Computed values

Task: estimate the HSE06@PBE result for CO2 (space group P3221) (at 9 GPa).
Answer: calculated smallest direct gap 8.983 eV

Task: estimate the DFT (LDA) result for ZrHfMg2O6 (space group P4/mmm).
Answer: calculated smallest direct gap 1.082 eV

Task: estimate the WC result for GaScO3 (space group R-3c).
Answer: calculated smallest direct gap 2.969 eV

Task: estimate the DFT-PBE result for ZrHfO4 (space group P-4m2) (+1.6% biaxial strain in the (110) plane, other dimensions held).
Answer: calculated smallest direct gap 4.277 eV

Q: What does PBE0@PBE give for In2GeSiO7 (space group Cm) (+1.5% uniaxial strain along [100], other dimensions held)?
A: The calculated smallest direct gap is 4.889 eV.

Task: estimate the r²SCANh result for AuScSTe (space group Pmm2).
Answer: calculated smallest direct gap 0.756 eV

Q: What does HSE06@PBE give for Al3GaAs4 (space group P-4m2)?
A: The calculated smallest direct gap is 1.991 eV.
In experiments on Ga0.25Al0.75As (alloy, F-43m), the smallest direct gap is 2.42 eV (300 K, Schottky barrier photoresponse).

Task: estimate the r²SCAN+D3(BJ)-ATM result for a sheet of MoSTe.
Answer: calculated smallest direct gap 0.374 eV

Q: What does GW (G₀W₀@PBE) give for Ge2Sc2Te5 (space group P-3m1) (+2% biaxial strain in the (0001) plane)?
A: The calculated smallest direct gap is 0.998 eV.

Task: estimate the PBE+D3(BJ) result for SnSi2C3 (space group I-4m2) (+1.2% biaxial strain in the (001) plane).
Answer: calculated smallest direct gap 1.714 eV

Task: estimate the DFT-HSE06 result for AlAs (on the lattice of AlP).
Answer: calculated smallest direct gap 4.030 eV
As measured, unstrained AlAs (F-43m) has a smallest direct gap of 3.1 eV (300 K, at Gamma).

Q: What does r²SCANh give for GaScN2 (space group C2)?
A: The calculated smallest direct gap is 2.929 eV.

Q: What does GW (G₀W₀@PBE) give for ZrO2 (space group P42/nmc) (+2.4% uniaxial strain along [001])?
A: The calculated smallest direct gap is 5.691 eV.
As measured, ZrO2 (tetragonal, P42/nmc) has a smallest direct gap of 5.87 eV (film, nanostructure, 5 nm layers in Al2O3 nanolaminate, Al2O3 absorption subtracted, optical transmission and reflection).

Task: estimate the rev-vdW-DF2 result for MgSnO2 (space group Cm).
Answer: calculated smallest direct gap 2.109 eV

Q: What does HSEsol give for cubic TiPbO3 (started as Pm-3m)?
A: The calculated smallest direct gap is 2.701 eV.

Q: What does rSCAN give for ScLaO3 (space group P3m1)?
A: The calculated smallest direct gap is 4.047 eV.
As measured, ScLaO3 (Pnma) has a band gap of 6.0 eV (onset of optical conductivity).

Q: What does DFT-PBE give for GaP (space group R-3m)?
A: The calculated smallest direct gap is 1.334 eV.
Experiment gives GaP (zincblende, F-43m) a smallest direct gap of 2.78 eV (300 K).

Q: What does HSE06@PBE give for SiO2 (space group P1) (-1% biaxial strain in the (001) plane)?
A: The calculated smallest direct gap is 7.509 eV.
Experimentally, unstrained SiO2 (P42/mnm) has an optical gap of 8.75 eV (single crystal, 290 K, optical absorption threshold).

Q: What does PBE0@PBE give for Al4P3As (space group Amm2)?
A: The calculated smallest direct gap is 2.746 eV.

Q: What does DFT-PBEsol give for AlGa2N3 (space group P3m1) (+2% biaxial strain in the (11-20) plane, other dimensions held)?
A: The calculated smallest direct gap is 2.048 eV.
Measurements on AlGa2N3 (alloy, P63mc) find a band gap of 4.09 eV (film, photoluminescence peak).

Task: estimate the GW (G₀W₀@PBE) result for BiNa2SbO6 (space group R3).
Answer: calculated smallest direct gap 3.402 eV

Q: What does DFT-r2SCAN give for TiZrBa2O6 (space group P4/mmm)?
A: The calculated smallest direct gap is 2.730 eV.

Q: What does DFT-r2SCAN give for Cd4Zn2SeTe5 (space group Pmm2) (+0.8% biaxial strain in the (010) plane)?
A: The calculated smallest direct gap is 1.053 eV.

Q: What does PBEsol+D3(BJ) give for GaAs?
A: The calculated smallest direct gap is 0.636 eV.
Experiment gives it a band gap of 1.4 eV (300 K).